Calculated properties

When Ag1 Ga1 I4 (I-4) is calculated with WC, the volume is 38.4 Å³/atom. When Cu4 Li1 Y1 (F-43m) is calculated with MACE-MPA-0 (machine-learned potential), the volume is 15.6 Å³/atom. We ran HSE06 hybrid DFT on orthorhombic OsB2 (Pmmn) (+1% (001) biaxial strain) and found that its volume is 9.2 Å³/atom. In experiments on unstrained OsB2 (Pmmn), the volume is 9.18 Å³/atom (diffraction). We ran WC on cubic antiperovskite Rb3OBr and found that its volume is 32.5 Å³/atom. We ran r2SCAN meta-GGA on Ni2 Te1 Y2 (P-6m2) (-2% (0001) biaxial strain) and found that its volume is 21.7 Å³/atom. We ran DFT-LDA on La1 O3 Y1 (P-6m2) and found that its volume is 19.8 Å³/atom. We ran PET-OMAD-S+D3(BJ) (machine-learned potential) on KLiBe2P2 (C2/m) and found that its volume is 15.7 Å³/atom. When Mo4 W5 (P-3m1) is calculated with HSE06 hybrid DFT, the volume is 15.6 Å³/atom. We ran DFT (PBEsol) on α-PbO2 (Pbcn) (uniaxial strain ε = +1% along [100]) and found that its volume is 13.7 Å³/atom. Measurements on unstrained PbO2 (Pbcn) find a volume of 13.49 Å³/atom (diffraction). When Ge7 Si3 Sn2 (P3m1) is calculated with r2SCAN meta-GGA, the volume is 24.0 Å³/atom. We ran DFT-LDA on N1 Ru2 (P63/mmc) and found that its volume is 10.6 Å³/atom. When Ga7 N1 P6 (I-4m2) is calculated with GFN1-xTB (tight binding), the volume is 21.1 Å³/atom. We ran HSE06 hybrid DFT on ordered Rb0.5K0.5CdCl2Br (I4/mmm) and found that its volume is 30.2 Å³/atom. When Ru2AuAl3 (P4/mmm) is calculated with PET-OMat-S (machine-learned potential), the volume is 14.4 Å³/atom. When ordered TaSi1.5Ge0.5C2 (I-4m2) (-3% (110) biaxial strain) is calculated with MS-PBEl, the volume is 13.3 Å³/atom. We ran HSEsol on Pt1 Rh2 Ru1 (I-4m2) and found that its volume is 13.5 Å³/atom.